DFT results

1. AlLiTe$_{2}$O$_{8}$ (C2/m): DFT (PBEsol) (remark: without LO-TO splitting) top optical phonon 844 cm-1
2. kesterite SnZnAg$_{2}$Te$_{4}$, +2.25% biaxial strain in the (001) plane, other dimensions held: DFT (PBEsol) (remark: without LO-TO splitting) top optical phonon 166 cm-1
3. CaSrOTe (P6$_{3}$mc): HISS (remark: without LO-TO splitting) top optical phonon 577 cm-1
4. ordered AlP$_{0.8}$As$_{0.2}$ (I$\bar{4}$m2), -2.4% uniaxial strain along [100]: DFT (r2SCAN) (remark: without LO-TO splitting) top optical phonon 490 cm-1
5. LaHBrI (R3m): PET-MAD-S 1.6+D3(BJ) (machine-learned potential) (remark: without LO-TO splitting) top optical phonon 886 cm-1
6. In$_{4}$AsPBi$_{2}$ (I$\bar{4}$), +1.5% biaxial strain in the (001) plane: DFT (r2SCAN) (remark: without LO-TO splitting) top optical phonon 286 cm-1
7. ordered Ga$_{0.875}$Al$_{0.125}$ (Fm$\bar{3}$m): PET-MAD-S 1.6 (machine-learned potential) (remark: without LO-TO splitting) top optical phonon 188 cm-1
8. YLiSe$_{2}$ (I4$_{1}$/amd): HSEsol+SOC (remark: without LO-TO splitting) top optical phonon 201 cm-1
9. fluorite-type Sn$_{2}$Pt, +1.2% biaxial strain in the (110) plane: DFT (PBEsol) (remark: without LO-TO splitting) top optical phonon 144 cm-1
10. α′-FeCo: DFT (PBEsol) (remark: without LO-TO splitting) top optical phonon 253 cm-1
11. Be2CuGaSe4 (I-42m): MACE-MPA-0+D3(BJ) (machine-learned potential) (remark: without LO-TO splitting) top optical phonon 492 cm-1
12. KCsTe (F$\bar{4}$3m): PET-OMat-S+D3(BJ) (machine-learned potential) (remark: without LO-TO splitting) top optical phonon 88 cm-1
13. BiAuPt$_{6}$ (Fm$\bar{3}$m): DFT (r2SCAN) (remark: without LO-TO splitting) top optical phonon 164 cm-1
14. Au$_{4}$Sc (I4/m), +2.4% uniaxial strain along [110], other dimensions held: DFT (r2SCAN) (remark: without LO-TO splitting) top optical phonon 207 cm-1
15. InTlThF$_{6}$ (P$\bar{6}$), +3% biaxial strain in the (0001) plane, other dimensions held: PET-OMat-S (machine-learned potential) (remark: without LO-TO splitting) top optical phonon 411 cm-1
16. AlIn$_{3}$PAs$_{3}$ (Pmm2), at 1 GPa: DFT (r2SCAN) (remark: without LO-TO splitting) top optical phonon 384 cm-1
17. BaSbO$_{3}$ (R$\bar{3}$), -0.75% biaxial strain in the (11-20) plane: DFT (PBEsol) (remark: without LO-TO splitting) top optical phonon 573 cm-1; vs measured: unstrained BaSbO3 (breathing-distorted cubic perovskite, Fm-3m): highest zone-centre phonon 672 cm⁻¹ (powder, Raman scattering)
18. C54-TiSi$_{2}$, -3.6% biaxial strain in the (001) plane: DFT (PBEsol) (remark: without LO-TO splitting) top optical phonon 451 cm-1
19. CaCsSCl (R3m), on the lattice of CaTlSCl: rVV10 (remark: without LO-TO splitting) top optical phonon 278 cm-1
20. Zn$_{3}$PI$_{3}$ (Pm): DFT (r2SCAN) (remark: without LO-TO splitting) top optical phonon 380 cm-1
21. Al$_{2}$CaB$_{2}$O$_{7}$ (R32), at 8 GPa: DFT (PBEsol) (remark: without LO-TO splitting) top optical phonon 1326 cm-1
22. Ti4C2PSe (P-6m2): MACE-MPA-0 (machine-learned potential) (remark: without LO-TO splitting) top optical phonon 498 cm-1
23. HfZrTi2S8 (P3m1): rVV10 (remark: without LO-TO splitting) top optical phonon 354 cm-1
24. Zn$_{2}$Hg$_{2}$CdS$_{5}$ (R3m): Stillinger-Weber (force field) (remark: without LO-TO splitting) top optical phonon 447 cm-1
25. ZnAgPdHf (F$\bar{4}$3m): hybrid DFT (HSE06) (remark: without LO-TO splitting) top optical phonon 154 cm-1
26. α-GeTe, at 0.5 GPa: DFT (r2SCAN) (remark: without LO-TO splitting) top optical phonon 154 cm-1; vs measured: GeTe (rhombohedral, R3m) at ambient pressure: highest zone-centre phonon 140 cm⁻¹ (A1 mode, Raman)
27. BaCu2TiS3Se (P1): DFT (PBEsol) (remark: without LO-TO splitting) top optical phonon 435 cm-1
28. VMo (Pm$\bar{3}$m): DFT (r2SCAN) (remark: without LO-TO splitting) top optical phonon 297 cm-1
29. In3Se2S2 (C2/m), -1.5% biaxial strain in the (001) plane: DFT (PBEsol) (remark: without LO-TO splitting) top optical phonon 233 cm-1
30. V2Ru3 (I4/mmm): hybrid DFT (HSE06) (remark: without LO-TO splitting) top optical phonon 368 cm-1
31. Hg$_{4}$Mg$_{2}$S$_{3}$Se$_{3}$ (P2/m): DFT (PBEsol) (remark: without LO-TO splitting) top optical phonon 252 cm-1
32. Cu2GeSTe2 (Imm2), +3% uniaxial strain along [001], other dimensions held: DFT (PBEsol) (remark: without LO-TO splitting) top optical phonon 287 cm-1